DFT results

| formula | space group | expt. | theory | εs |
|---|---|---|---|---|
| LiNb3O8 | P21/c | static permittivity = 34 | B3LYP | 36.9 |
| cubic strontium chloride | - | static permittivity = 9.19 (298 K) | r2SCAN+D4 | 7.1 |
| wurtzite beryllium oxide | P6₃mc | static permittivity = 7.35 (293 K, dielectric measurement at 2 MHz) | r2SCAN+D4 | 6.9 |
| BaZnF4 | Cmc21 | - | HSEsol | 12.5 |
| KVO3 | Pbcm | static permittivity = 9.5 (single crystal, along c) | PBE+D3 | 12.8 |
| spinel zinc gallate | Fd3̄m | static permittivity = 11.3 (single crystal, capacitance) | PBE0 | 10.5 |
| brucite magnesium hydroxide | P3̄m1 | static permittivity = 8.9 (brucite) | r2SCAN+rVV10 | 7.4 |
| BIBO (bismuth triborate) | - | static permittivity = 12 (α, single crystal, 298 K, eps11 component, constant stress, impedance method) | LDA | 9.4 |
| double perovskite barium magnesium tungstate | - | static permittivity = 20 (perovskite, ceramic, microwave frequency) | HSE06+D3 | 19.5 |
| Ca3Al2Si3O12 | Ia-3d | static permittivity = 7.6 (grossularite garnet) | BLYP | 10.1 |
| rock-salt lithium hydride | - | static permittivity = 12.9 | HSE06 | 13.8 |
| BaCuB2O5 | C2 | static permittivity = 7.3 (ceramic, microwave frequency) | BLYP | 10.0 |
| cubic sodium chlorate | - | static permittivity = 5.28 | r2SCAN+rVV10 | 5.0 |
| B1 strontium sulfide | - | static permittivity = 9.4 | PBEsol | 11.5 |
| VMgLiO₄ | Cmcm | static permittivity = 9.1 (microwave dielectric measurement) | B3LYP | 9.4 |
| ZrSe₃ (zirconium triselenide) | P2₁/m | - | r2SCANh | 11.0 |
| montebrasite (LiAlPO₅H) | - | - | B3LYP | 7.2 |
| wurtzite CdS | P63mc | static permittivity = 9.53 (single crystal, SAW substrate) | PBE+D3 | 9.4 |
| monoclinic magnesium tungstate | - | static permittivity = 18 (298 K, eps11 component, 5-500 kHz) | revPBE+D3 | 13.9 |
| rutile ZnF2 | P42/mnm | - | r2SCANh | 7.3 |
| zinc-blende boron arsenide | - | - | r2SCAN+D3 | 9.3 |
| rock-salt potassium bromide | - | static permittivity = 4.9 | revPBE+D3 | 5.0 |
| wurtzite cadmium selenide | - | static permittivity = 9.53 (single crystal, 300 K, component for shear acoustic mode) | LDA | 11.1 |
| ScF₃ (scandium fluoride) | Pm3̄m | - | HSE06 | 7.0 |